DFT results

* ZnSiN2 (P3m1): DFT (PBE) ΔEf -0.45 eV/atom
* Ga2AlPAs2 (Pm): DFT (PBE) compression modulus 68 GPa
* HfMoTi2O8 (C2/m): WC net magnetic moment μ 0.17 μB/atom
* LiAlSn2O6 (R3): DFT (PBEsol) V/N 10.6 Å³/atom
* LaYRu4Sb4 (C2/m): MACE-MPA-0 (machine-learned potential) ΔEf -0.48 eV/atom
* Ga2NP (P3m1): AM05 ΔEf -0.26 eV/atom
* shandite-type Ni3Pb2Se2, +0.75% biaxial strain parallel to (10-10): DFT (PBEsol) density of states within about 0.2 eV of the Fermi energy 0.554 states/eV per atom, strain energy Es 0.564 meV/atom, average in-plane normal stress (+ tensile, − compressive) 0.693 GPa
* SrGe6N8 (Imm2), in the unit cell of SrSi6N8: DFT (PBE) average electron effective mass 1.15 m_e
* sphalerite ZnTe, +2% biaxial strain parallel to (001): r2SCAN+D3(BJ) V/N 28.5 Å³/atom; vs experiment: unstrained ZnTe (F-43m): volume = 28.22 Å³/atom (diffraction)
* h-BN (P6_3/mmc), under uniaxial strain of +2.4% in the [11-20] direction, other dimensions fixed: non-SCC DFTB+LJ (tight binding) average electron effective mass 0.60 m_e
* WMoS2Te2 (P3m1), -3% biaxial strain parallel to (0001): PBE+D3(BJ) V/N 19.5 Å³/atom
* HfTa3NbC5 (I4mm), -1.5% biaxial strain parallel to (100): DFT (PBEsol) density of states within about 0.2 eV of the Fermi energy 0.302 states/eV per atom, strain energy Es 11.04 meV/atom, average in-plane normal stress (+ tensile, − compressive) -10.68 GPa